Q: What does AM05 give for Ti$_{3}$Co$_{4}$ (I4/mmm, no. 139)?
A: The magnetic moment per atom is 0.62 μB per atom.

Q: What does r2SCAN meta-GGA give for La$_{2}$Pd$_{4}$GaAl$_{3}$ (P-4m2, no. 115) (-2.4% uniaxial strain along [001]) (remark: doubtful)?
A: The E$_{strained}$ − E$_{unstrained}$ is 1.427 meV/atom.

Q: What does r²SCAN+D3(BJ) give for V2S5 (P21/m)?
A: The shortest V nearest-neighbour distance is 2.027 Å and the maximum distance from V to its first-shell neighbors is 2.619 Å.

Task: estimate the r²SCAN+rVV10 result for Mo$_{2}$Re$_{2}$S$_{3}$Te$_{5}$ (P3m1, no. 156) (at 1.5 GPa).
Answer: magnetic moment per atom 0.11 μB per atom

Task: estimate the WC result for Cd$_{2}$Bi$_{2}$O$_{7}$ (C2/m, no. 12).
Answer: mean density of states in a window of roughly ±0.4 eV centred on E$_{F}$ 0.305 states/eV per atom

Q: What does MEAM (force field) give for D022 VPt$_{3}$ (I4/mmm, no. 139) (+1.2% biaxial strain in the (001) plane)?
A: The E$_{strained}$ − E$_{unstrained}$ is 6.031 meV/atom and the ⟨σ$_{∥}$⟩ (tension positive) is 5.897 GPa.

Q: What does DFT (PBEsol) give for Sc$_{5}$Hf$_{3}$O$_{8}$ (R-3m, no. 166)?
A: The mean density of states in a window of roughly ±0.4 eV centred on E$_{F}$ is 0.406 states/eV per atom.

In the lab, LaVO4 (P21/c) shows a volume of 13.90 Å³/atom (293 K, diffraction).
Q: What does HSE06 hybrid DFT give for zircon-type LaVO$_{4}$?
A: The mean atomic volume is 15.1 Å^3/atom.

Q: What does DFT (PBEsol) give for Zr$_{8}$Rh (I4/mmm, no. 139)?
A: The mean atomic volume is 20.8 Å^3/atom.

Q: What does DFT (PBEsol) give for MnPt$_{7}$ (Cmmm, no. 65) (+0.75% biaxial strain in the (001) plane)?
A: The lattice parameter a is 5.520 Å, the lattice parameter b is 11.16 Å, the c lattice constant is 3.855 Å, the calculated density is 19.86 g/cc, the average distance from each atom to its closest neighbor is 2.724 Å and the shortest Pt nearest-neighbour distance is 2.718 Å.

Q: What does r2SCAN meta-GGA give for InGa$_{3}$Al$_{3}$As$_{7}$ (R3m, no. 160) (-2.25% biaxial strain in the (0001) plane)?
A: The mean atomic volume is 22.8 Å^3/atom.

Task: estimate the rVV10 result for W$_{3}$TaS$_{6}$Se$_{2}$ (P3m1, no. 156).
Answer: incompressibility 57 GPa

Task: estimate the PET-OMat-S (machine-learned potential) result for WCoFe$_{6}$ (Fmmm, no. 69).
Answer: mean atomic volume 11.5 Å^3/atom

Task: estimate the r2SCAN meta-GGA result for TiAgZn6 (P4/mmm).
Answer: mean atomic volume 14.8 Å^3/atom

Task: estimate the r2SCAN meta-GGA result for Sc$_{2}$VAsO$_{8}$ (Amm2, no. 38) (+2.25% biaxial strain in the (001) plane, other dimensions held) (remark: doubtful: two programs disagree under PBEsol).
Answer: E$_{strained}$ − E$_{unstrained}$ 9.009 meV/atom

Task: estimate the r2SCAN meta-GGA result for Y$_{2}$SiGe (Amm2, no. 38).
Answer: mean atomic volume 22.2 Å^3/atom